Cr2V3Se6 (space group R3) was studied in DFT-r2SCAN, where its maximum atomic magnetic moment μ<sub>max</sub> equals 3.09 μB, its saturation magnetic polarisation J<sub>s</sub> equals 0.50 T and its energy advantage of parallel spin alignment over the best alternative arrangement equals -73.8 meV per magnetic atom. Within r2SCAN+U, modified pyrochlore CrNiRbF<sub>6</sub> (space group Imma) (remark: the magnetic order is undecided) is found to have a maximum atomic magnetic moment μ<sub>max</sub> of 2.39 μB, a saturation magnetic polarisation J<sub>s</sub> of 0.09 T and an energy advantage of parallel spin alignment over the best alternative arrangement of -6 meV per magnetic atom. NiCs<sub>4</sub>OF<sub>4</sub> (space group P4/nmm) was studied in r2SCAN+U, where its maximum atomic magnetic moment μ<sub>max</sub> equals 1.67 μB, its saturation magnetic polarisation J<sub>s</sub> equals 0.00 T and its energy advantage of parallel spin alignment over the best alternative arrangement equals -20 meV per magnetic atom. Within r2SCAN+rVV10, Mn<sub>2</sub>LiRbP<sub>2</sub> (space group P4mm) is found to have a maximum atomic magnetic moment μ<sub>max</sub> of 3.64 μB, a saturation magnetic polarisation J<sub>s</sub> of 0.00 T and an energy advantage of parallel spin alignment over the best alternative arrangement of -523 meV per magnetic atom. Within r2SCAN+U, Ra2VNF6 (space group Cmmm) is found to have a maximum atomic magnetic moment μ<sub>max</sub> of 1.60 μB, a saturation magnetic polarisation J<sub>s</sub> of 0.00 T and an energy advantage of parallel spin alignment over the best alternative arrangement of -350 meV per magnetic atom. Within DFT-r2SCAN, FeSrSi (space group P4/nmm) is found to have a maximum atomic magnetic moment μ<sub>max</sub> of 2.43 μB, a saturation magnetic polarisation J<sub>s</sub> of 0.00 T, a magnitude of the spin polarisation P at the Fermi energy of 0.0 % and an energy advantage of parallel spin alignment over the best alternative arrangement of -45 meV per magnetic atom. CdMoBr6 (space group C2) was studied in r2SCAN+rVV10, where its maximum atomic magnetic moment μ<sub>max</sub> equals 1.51 μB, its saturation magnetic polarisation J<sub>s</sub> equals 0.10 T and its energy advantage of parallel spin alignment over the best alternative arrangement equals 5 meV per magnetic atom. NiFe<sub>3</sub>Y<sub>2</sub> (space group R-3m) was studied in DFT-r2SCAN, where its maximum atomic magnetic moment μ<sub>max</sub> equals 2.67 μB, its saturation magnetic polarisation J<sub>s</sub> equals 0.74 T, its magnitude of the spin polarisation P at the Fermi energy equals 52 % and its energy advantage of parallel spin alignment over the best alternative arrangement equals 73.3 meV per magnetic atom. V<sub>3</sub>Hg<sub>2</sub>F<sub>12</sub> (space group C2/m) was studied in r2SCAN+U (remark: the magnetic order is undecided), where its maximum atomic magnetic moment μ<sub>max</sub> equals 1.48 μB, its saturation magnetic polarisation J<sub>s</sub> equals 0.13 T and its energy advantage of parallel spin alignment over the best alternative arrangement equals 0.0 meV per magnetic atom. VMnN<sub>2</sub> (space group P4/mmm) was studied in DFT-r2SCAN, where its maximum atomic magnetic moment μ<sub>max</sub> equals 3.25 μB, its saturation magnetic polarisation J<sub>s</sub> equals 0.00 T, its magnitude of the spin polarisation P at the Fermi energy equals 0.0 % and its energy advantage of parallel spin alignment over the best alternative arrangement equals -120.6 meV per magnetic atom. CrLi<sub>2</sub>Cl<sub>4</sub> (space group C2/m) was studied in DFT-PBE, where its maximum atomic magnetic moment μ<sub>max</sub> equals 3.34 μB, its saturation magnetic polarisation J<sub>s</sub> equals 0.00 T and its energy advantage of parallel spin alignment over the best alternative arrangement equals -19 meV per magnetic atom. Within r2SCAN+U, VTiCr<sub>2</sub>O<sub>8</sub> (space group Imm2) is found to have a maximum atomic magnetic moment μ<sub>max</sub> of 2.22 μB, a saturation magnetic polarisation J<sub>s</sub> of 0.49 T and an energy advantage of parallel spin alignment over the best alternative arrangement of 4.5 meV per magnetic atom. Within DFT-PBE, URbSe<sub>2</sub> (space group R-3m) is found to have a maximum atomic magnetic moment μ<sub>max</sub> of 2.53 μB, a saturation magnetic polarisation J<sub>s</sub> of 0.28 T, a magnitude of the spin polarisation P at the Fermi energy of 100 % and an energy advantage of parallel spin alignment over the best alternative arrangement of 1 meV per magnetic atom. Ru<sub>2</sub>Er<sub>7</sub>Po<sub>2</sub> (space group Imm2) was studied in DFT-r2SCAN (remark: 4f moments left out; the magnetic order is undecided), where its maximum atomic magnetic moment μ<sub>max</sub> equals 0.27 μB, its saturation magnetic polarisation J<sub>s</sub> equals 0.06 T and its magnitude of the spin polarisation P at the Fermi energy equals 5 %. Within r2SCAN+U, SnFeF<sub>6</sub> (space group P-1) is found to have a maximum atomic magnetic moment μ<sub>max</sub> of 3.49 μB, a saturation magnetic polarisation J<sub>s</sub> of 0.00 T and an energy advantage of parallel spin alignment over the best alternative arrangement of -2 meV per magnetic atom. Within DFT-PBE, Eu<sub>2</sub>SiO<sub>4</sub> (space group P2<sub>1</sub>) is found to have a maximum atomic magnetic moment μ<sub>max</sub> of 6.71 μB, a saturation magnetic polarisation J<sub>s</sub> of 1.51 T and an energy advantage of parallel spin alignment over the best alternative arrangement of 5 meV per magnetic atom. When Eu2SiO4 (P21/c) is measured, the ordered moment is 6.45 μB (for Eu, saturation magnetization per Eu ion). When Eu2SiO4 (orthorhombic, Pnma) is measured, the saturation moment per atom is 1.71 μB (powder, 0 K). KCo4O8 (space group P63/mmc) was studied in DFT-r2SCAN (remark: the magnetic order is undecided), where its maximum atomic magnetic moment μ<sub>max</sub> equals 0.90 μB, its saturation magnetic polarisation J<sub>s</sub> equals 0.00 T, its magnitude of the spin polarisation P at the Fermi energy equals 0.0 % and its energy advantage of parallel spin alignment over the best alternative arrangement equals -11 meV per magnetic atom. 1201-type CuSr<sub>2</sub>TlO<sub>5</sub> was studied in DFT-r2SCAN, where its maximum atomic magnetic moment μ<sub>max</sub> equals 0.08 μB, its saturation magnetic polarisation J<sub>s</sub> equals 0.01 T and its magnitude of the spin polarisation P at the Fermi energy equals 30 %. Within r2SCAN+U, Co<sub>2</sub>CaO<sub>4</sub> (space group Cmcm) is found to have a maximum atomic magnetic moment μ<sub>max</sub> of 2.90 μB, a saturation magnetic polarisation J<sub>s</sub> of 0.00 T and an energy advantage of parallel spin alignment over the best alternative arrangement of -139 meV per magnetic atom. Within r2SCAN+U, MgNi<sub>2</sub>B<sub>2</sub>O<sub>6</sub> (space group P2/m) is found to have a maximum atomic magnetic moment μ<sub>max</sub> of 1.72 μB, a saturation magnetic polarisation J<sub>s</sub> of 0.00 T and an energy advantage of parallel spin alignment over the best alternative arrangement of -5 meV per magnetic atom. NiKCl<sub>3</sub> (space group P6<sub>3</sub>/mmc) was studied in DFT-PBE, where its maximum atomic magnetic moment μ<sub>max</sub> equals 1.45 μB, its saturation magnetic polarisation J<sub>s</sub> equals 0.00 T and its energy advantage of parallel spin alignment over the best alternative arrangement equals -12.5 meV per magnetic atom. Within DFT-r2SCAN, Cr2SbO6 (space group P-31c) is found to have a maximum atomic magnetic moment μ<sub>max</sub> of 2.34 μB, a saturation magnetic polarisation J<sub>s</sub> of 0.64 T, a magnitude of the spin polarisation P at the Fermi energy of 100 % and an energy advantage of parallel spin alignment over the best alternative arrangement of 15 meV per magnetic atom. PdCo<sub>4</sub>Sc (space group P6<sub>3</sub>mc) was studied in DFT-r2SCAN, where its maximum atomic magnetic moment μ<sub>max</sub> equals 1.97 μB, its saturation magnetic polarisation J<sub>s</sub> equals 1.02 T, its magnitude of the spin polarisation P at the Fermi energy equals 54 % and its energy advantage of parallel spin alignment over the best alternative arrangement equals 109 meV per magnetic atom. Within DFT-HSE06, TiFe<sub>2</sub>Mg<sub>4</sub>O<sub>8</sub> (space group I4/mmm) is found to have a maximum atomic magnetic moment μ<sub>max</sub> of 3.45 μB, a saturation magnetic polarisation J<sub>s</sub> of 0.00 T and an energy advantage of parallel spin alignment over the best alternative arrangement of -55 meV per magnetic atom.